Calculated properties

According to DFT (r2SCAN), SmMn6Sn6 (P6/mmm) (remark: 4f moments left out; the magnetic order is undecided) has a largest atomic moment of 3.81 μB, a magnetisation of 0.95 T, a size of the spin polarisation at Fermi level of 20 % and a lead of parallel spins over the best other order of 2 meV per magnetic atom. Experiment gives SmMn6Sn6 (Immm) a saturation moment per atom of 1 μB (2 K, magnetization isotherms).
According to r2SCAN+U, Sr3HgV12O32 (C2/m) (remark: the magnetic order is undecided) has a largest atomic moment of 0.77 μB, a magnetisation of 0.04 T and a lead of parallel spins over the best other order of 0.0 meV per magnetic atom.
According to DFT (r2SCAN), Fe4Ni5Zn (C2/m) has a largest atomic moment of 3.06 μB, a magnetisation of 1.51 T, a size of the spin polarisation at Fermi level of 58 % and a lead of parallel spins over the best other order of 44 meV per magnetic atom.
At the r2SCAN+U level, Mn24GeSi7O32F16 (Cm) shows a largest atomic moment of 4.22 μB, a magnetisation of 0.00 T and a lead of parallel spins over the best other order of -23 meV per magnetic atom.
At the DFT (r2SCAN) level, V2Sb (I4/mmm) shows a largest atomic moment of 1.80 μB, a magnetisation of 0.00 T and a size of the spin polarisation at Fermi level of 0.00 %.
According to r2SCAN+D4, Pr3P2 (C2/m) (remark: 4f moments left out; the magnetic order is undecided) has a largest atomic moment of 0.07 μB, a magnetisation of 0.04 T and a size of the spin polarisation at Fermi level of 12 %.
According to DFT (r2SCAN), Mg4Al3Os(HPO4)4(PO4)4·8H2O (P1) (remark: the magnetic order is undecided) has a largest atomic moment of 0.51 μB, a magnetisation of 0.02 T and a lead of parallel spins over the best other order of 0.0 meV per magnetic atom.
At the r2SCAN+U level, Li3FeO3 (Pnma) shows a largest atomic moment of 3.66 μB, a magnetisation of 0.00 T and a lead of parallel spins over the best other order of -151 meV per magnetic atom.
At the r2SCAN+rVV10 level, Ga2VO4 (Imma) shows a largest atomic moment of 2.06 μB, a magnetisation of 0.00 T and a lead of parallel spins over the best other order of -121 meV per magnetic atom.
According to DFT (r2SCAN), Ni5O8 (R-3m) has a largest atomic moment of 1.58 μB, a magnetisation of 0.00 T and a lead of parallel spins over the best other order of -173 meV per magnetic atom.
According to r2SCAN+rVV10, Co2Ir (Cmcm) has a largest atomic moment of 2.05 μB, a magnetisation of 1.46 T, a size of the spin polarisation at Fermi level of 35 % and a lead of parallel spins over the best other order of 51 meV per magnetic atom.
According to DFT (r2SCAN), U2O2Se (P-3m1) has a largest atomic moment of 2.13 μB, a magnetisation of 0.00 T, a size of the spin polarisation at Fermi level of 0.00 % and a lead of parallel spins over the best other order of -215 meV per magnetic atom.
At the DFT (r2SCAN) level, CaRuO4 (Pbcn) shows a largest atomic moment of 0.84 μB, a magnetisation of 0.00 T and a lead of parallel spins over the best other order of -18 meV per magnetic atom.
According to DFT (r2SCAN), Cu12RuO4(PO4)3 (Cm) (remark: the magnetic order is undecided) has a largest atomic moment of 0.41 μB, a magnetisation of 0.03 T and a lead of parallel spins over the best other order of -10 meV per magnetic atom.
At the r2SCAN+rVV10 level, Ni2V4O9 (Cc) shows a largest atomic moment of 1.55 μB, a magnetisation of 0.16 T and a lead of parallel spins over the best other order of -43 meV per magnetic atom.
According to DFT (r2SCAN), Yb3B5O12 (Pmna) (remark: the magnetic order is undecided) has a largest atomic moment of 0.93 μB, a magnetisation of 0.19 T and a lead of parallel spins over the best other order of 0.0 meV per magnetic atom.
At the DFT (r2SCAN) level, Sr6NbO8 (Fm-3m) shows a largest atomic moment of 0.42 μB, a magnetisation of 0.00 T and a lead of parallel spins over the best other order of -10 meV per magnetic atom.
At the DFT (r2SCAN) level, Heusler Ni2MnSn (Fm-3m) shows a largest atomic moment of 3.85 μB, a magnetisation of 0.95 T, a size of the spin polarisation at Fermi level of 23 % and a lead of parallel spins over the best other order of 83 meV per magnetic atom. Experiment gives it a saturation magnetisation of 0.754 T (full Heusler, approximate value).
At the DFT (r2SCAN) level, CeNiPtGe2 (P21/m) shows a largest atomic moment of 0.89 μB, a magnetisation of 0.00 T, a size of the spin polarisation at Fermi level of 0.00 % and a lead of parallel spins over the best other order of -9 meV per magnetic atom.
At the hybrid DFT (HSE06) level, La2Mn6Rh7TiO24 (P1) shows a largest atomic moment of 4.05 μB, a magnetisation of 0.03 T and a lead of parallel spins over the best other order of -10 meV per magnetic atom.
At the r2SCAN+U level, HfVO4 (C2/m) (remark: the magnetic order is undecided) shows a largest atomic moment of 0.74 μB, a magnetisation of 0.15 T and a lead of parallel spins over the best other order of 0.0 meV per magnetic atom.
At the DFT (r2SCAN) level, CuHg12Cd11O24 (C2/m) (remark: the magnetic order is undecided) shows a largest atomic moment of 0.67 μB, a magnetisation of 0.02 T and a lead of parallel spins over the best other order of 0.0 meV per magnetic atom.
According to DFT (r2SCAN), U3Pt3Sn4 (I-43d) has a largest atomic moment of 2.33 μB, a magnetisation of 0.00 T, a size of the spin polarisation at Fermi level of 0.00 % and a lead of parallel spins over the best other order of -68 meV per magnetic atom.
According to DFT (r2SCAN), Fe2Pd5 (C2/c) has a largest atomic moment of 3.48 μB, a magnetisation of 0.96 T, a size of the spin polarisation at Fermi level of 66 % and a lead of parallel spins over the best other order of 47 meV per magnetic atom.